DFT results

With r2SCAN meta-GGA, we obtain for Ti3CO (P3112) a mean atomic volume of 12 Å³/atom.

With r²SCANh, we obtain for Mg16Hf15TiN32 (P-4m2) a mean atomic volume of 11 Å³/atom.

Calculations on TiCoRu2Al2 (P-3m1) with r2SCAN meta-GGA yield a mean atomic volume of 13 Å³/atom.

Calculations on Al2GeO5 (C2/c) with r2SCAN meta-GGA yield a mean atomic volume of 9 Å³/atom.

Calculations on VSe (#194) (spin polarisation off) with r²SCAN+rVV10 yield a mean atomic volume of 15 Å³/atom. Experimentally, VSe (P63/mmc) has a volume of 16.59 Å³/atom (diffraction).

With r²SCAN+rVV10, we obtain for DyAl3C3 (#187) a mean atomic volume of 12 Å³/atom.

With r2SCAN meta-GGA, we obtain for Ta4Ni48Ge12C (#65) (spin polarisation off) a mean atomic volume of 11 Å³/atom.

Calculations on Cs4Mg3GeI12 (#166) with r²SCAN+rVV10 yield a mean atomic volume of 40 Å³/atom.